Computed values

Crystal  Space group  Case  Theory  Remark  Result  experiment
monoclinic ordered ZnSe0.5Te0.5  Cm, No. 8  S substitutional on Te (S_Te) (site 2 of 3), site fraction 1/9  evGW0@r2SCAN  -  calculated widest band gap in the vicinity of the Fermi level 2.082 eV; calculated gap between the highest occupied and lowest unoccupied levels 2.082 eV  undoped ZnSe0.5Te0.5 (alloy, F-43m): band gap 2.12 eV
tetragonal La2Ir3CoSi4  P-4m2, No. 115  Ba substitutional on La (Ba_La), site fraction 1/6  GGA-PBEsol  doubtful: it relaxed to a cell whose proportions differ from the given one's by over 8%  substitution energy E_sub 1.77 eV  -
monoclinic Ba4Mo2S5O3  C2/m, No. 12  -  GGA-PBEsol  -  ΔHf -1.88 eV per atom  -
monoclinic SrAgBiSe3  P2_1/m, No. 11  (010)-oriented surface, slab thickness = 6.3 Å  GGA-PBEsol  -  VBM depth below vacuum 4.75 eV  -
KOsOBr4  -  sheet  HSE  doubtful: this k-mesh is coarse for a metal  work function 6.76 eV  -
tetragonal SrNiSnGe2  I4mm, No. 107  neutral Sn vacancy defect (Vac_Sn), 25-atom simulation cell, with respect to the elemental phases  r²SCAN  -  formation enthalpy 1.09 eV  -
L10 VIr  P4/mmm  As substituting for Ir, 1 in 16  MS-PBEl  doubtful: it includes the strain energy of another functional's geometry  substitution energy E_sub 0.50 eV  -
orthorhombic Ba4P2O  Cmce, No. 64  (110)-oriented surface, slab thickness = 6.5 Å  GGA-PBEsol  -  specific surface energy 0.48 J m⁻²  -
orthorhombic MgO  Ibam, No. 72  As substitutional on O (As_O) (site 2 of 3), site fraction 1/24  CAM-B3LYP  -  calculated gap between the highest occupied and lowest unoccupied levels 4.577 eV; net spin magnetic moment per cell 1 μ_B; highest spin moment of any atom 0.407 μ_B  -
MgCd2Zn2Se5  R3m  -  GGA-PBEsol  -  minimum optical phonon frequency ω_min at the Γ point (imaginary modes negative) 25.52 cm^-1  -
tetragonal ScNi2B2C  I4/mmm, No. 139  (100)-oriented surface, slab thickness = 10.0 Å  r2SCAN+rVV10  -  specific surface energy 2.81 J m⁻²  -
HfSn4SSe9  -  two-dimensional structure  HSE  doubtful  VBM depth below vacuum 6.44 eV  -
orthorhombic Y2GeAs  Cmcm, No. 63  (001)-oriented surface, slab thickness = 7.9 Å  DFT-LDA  -  work function 3.60 eV  -
tetragonal LaNi4Si2  I4/mcm, No. 140  (101)-oriented surface, slab thickness = 7.7 Å  HSE  -  calculated band gap 0.00 eV  -
CdO  P63/mmc  -  DFT-LDA  -  cell volume per atom 14.7 Å³/atom  CdO (Fm-3m): volume 12.95 Å³/atom (diffraction)
rhombohedral Cd4HgSe2Te3  R3m, No. 160  -  r2SCAN+D3(BJ)  -  orientationally averaged effective hole mass (harmonic average) 0.138 m₀  -
tetragonal Ta4Nb5  I4/mmm, No. 139  (100)-oriented surface, slab thickness = 14.7 Å  MACE-MPA-0 (machine-learned potential)  -  specific surface energy 2.47 J m⁻²  -
infinite-layer CaCuO2  -  Sc substitutional on Cu (Sc_Cu), site fraction 1/8  r²SCAN  -  a-axis lattice constant 3.884 angstrom; c lattice constant 3.147 angstrom; mean distance between the dopant and its 4 nearest neighbours 1.990 angstrom; ΔV/V (per-atom volumes) 2.109 %  -
orthorhombic Ta4CoNi  Cmme, No. 67  -  MACE-MPA-0 (machine-learned potential)  -  cell volume per atom 15.7 Å³/atom  -
Ta4CoP  P4/mcc  Te substituting for P, 1 in 4  optB88-vdW  -  electronic DOS in a window of about ±0.4 eV centered on the Fermi energy 0.701 states/eV per atom  -
orthorhombic CdZnSSe  Pmm2, No. 25  neutral S vacancy defect (Vac_S) (site 1 of 3), 24-atom simulation cell, with respect to the elemental phases  SevenNet-l3i5+D3(BJ) (machine-learned potential)  -  formation enthalpy 3.11 eV  -
tetragonal NaAgIn2Te4  I-42m, No. 121  -  HSE  -  calculated widest band gap in the vicinity of the Fermi level 1.100 eV; calculated gap between the highest occupied and lowest unoccupied levels 1.100 eV  -
tetragonal Pt9CuSn2  P4/mmm, No. 123  Ir substitutional on Pt (Ir_Pt) (site 4 of 4), site fraction 1/18  rev-vdW-DF2  -  electronic DOS in a window of about ±0.4 eV centered on the Fermi energy 0.773 states/eV per atom  -
trigonal HfZrTiS6  P3m1, No. 156  Se substitutional on S (Se_S) (site 6 of 6), site fraction 1/24  r2SCAN+D3(BJ)  -  a-axis lattice constant 3.587 angstrom; c lattice constant 17.42 angstrom; mean distance between the dopant and its 3 nearest neighbours 2.583 angstrom; ΔV/V (per-atom volumes) 0.511 %  -